Simulation summary

Ag1 Th2 in I4/mcm
functional: SevenNet-0 (machine-learned potential)
energy of formation: -0.08 eV per atom

C2 Lu1 Nb1 in R3̄m
functional: DFT-PBE
density of states at the Fermi level: 0.166 states/eV per atom
mean Fermi velocity: 5.197 10⁵ m/s

Cu1 S2 Sb1 in R3m, pressurized to 2 GPa
functional: DFT-PBEsol
volume: 20.5 Å³ per atom
experimental value: Cu1 S2 Sb1 (Pnma) at ambient pressure: volume = 20.69 Å³/atom (diffraction)

TmMn6InSn5 in P-6m2
functional: DFT-PBE
volume: 17.8 Å³ per atom

Mn1 Zn4 in Im3̄m
functional: DFT-PBEsol
remark: not the ground state; doubtful
density of states within about 0.4 eV of the Fermi level: 0.753 states/eV per atom

C1 Ta1 in P6₃mc
functional: DFT (LDA)
remark: doubtful
density of states within about 0.2 eV of the Fermi level: 0.369 states/eV per atom

Au2 La1 Mn1 in P4/mmm, ε_biax = +2% in the (001) plane, all other strains zero
functional: DFT-PBEsol
net moment: 1.03 μB per atom

chalcopyrite-type ZnSnP₂, +2.4% (100) biaxial strain
functional: DFT (LDA)
hole mass (harmonic mean over directions): 0.115 m_e

Ir2 Pd1 Pt1 Si4 in Pm, in the unit cell of Ir₂PtCoSi₄
functional: DFT-PBEsol
density of states within about 0.2 eV of the Fermi level: 0.221 states/eV per atom

As2 Ga3 P1 in Cm, ε_[010] = +2%, uniaxial
functional: DFT-PBE
remark: without LO-TO splitting
top optical phonon: 333 cm⁻¹

Mg1 S3 Zn2 in Pmn2₁, in the unit cell of MgCd₂S₃
functional: LAK
computed smallest direct gap: 2.668 eV

Mo1 S6 V2 in P4₂/mnm
functional: DFT-r2SCAN
volume: 17.8 Å³ per atom